Computed values

With r2SCAN, we obtain for MgZr3O (Cmcm) an elongation of the equilibrium morphology of 1.05, a Wulff shape flatness of 1.003, a dominant facet family's share of the equilibrium crystal shape (ECS) area of 24 %, a Wulff-shape surface energy Σγ_hkl A_hkl/ΣA_hkl of 1.62 J/m², a 5 nm particle formation energy of -0.896 eV atom⁻¹ and a sphericity of the equilibrium crystal shape of 0.95.
Calculations on Cl at an interstitial site (Cl_i) in Zr4CN3 (R-3m) with r2SCAN yield a Cl-induced change in net cell magnetic moment (one atom added) of 0.00 Bohr magnetons.
With r2SCAN, we obtain for LaPtAl4 (Cmcm) a mass per unit volume of 6.25 g/cm3, an energy relative to competing phases of 33 meV/atom, a crystal binding energy relative to isolated atoms of 4.79 eV atom⁻¹ and a DOS at EF of 0.33 per eV per atom.
With HSE06, we obtain for HgRh2S4 (Fd-3m) a calculated minimum vertical gap between the valence and conduction bands of 1.82 eV and a calculated band gap including spin-orbit coupling of 1.70 eV.
With an estimate of Ce³⁺'s light (r²SCAN+U ΔSCF and a learned potential's force constants, scaled to measurement), we obtain for CaAl2O4 (P4122) an estimated Eem (Ce³⁺, 5d→4f) of 2.07 eV.
Calculations on Nb3Sb5O15 (Pnc2) with HSE06 yield a calculated bandgap of 2.72 eV.
With r2SCAN, we obtain for the (13-1) facet of Hf2Ni6Pt (C2/m) (no spin) a WF of 4.33 eV.
Calculations on Y3ThBi4 (Cmmm) with r²SCAN+rVV10 yield an atomic volume of 31.8 Å³ per atom.
With r²SCAN+U+rVV10, we obtain for Cu2VO5 (P21/c) a shear modulus G of 32 GPa and a tensile modulus of 81 GPa.
With the study of a defect (r²SCAN, against HSE06's band edges), we obtain for Sb on Si's site in SiB3 (Imma) a defect formation enthalpy at mid-gap EF under the growth conditions most favourable to the defect of 0.37 eV.
With r²SCAN+rVV10, we obtain for Ge2Te3 (P-3) a calculated bandgap of 1.19 eV.
Calculations on Na3SF (Pnma) with HSE06 yield a calculated bandgap of 3.73 eV.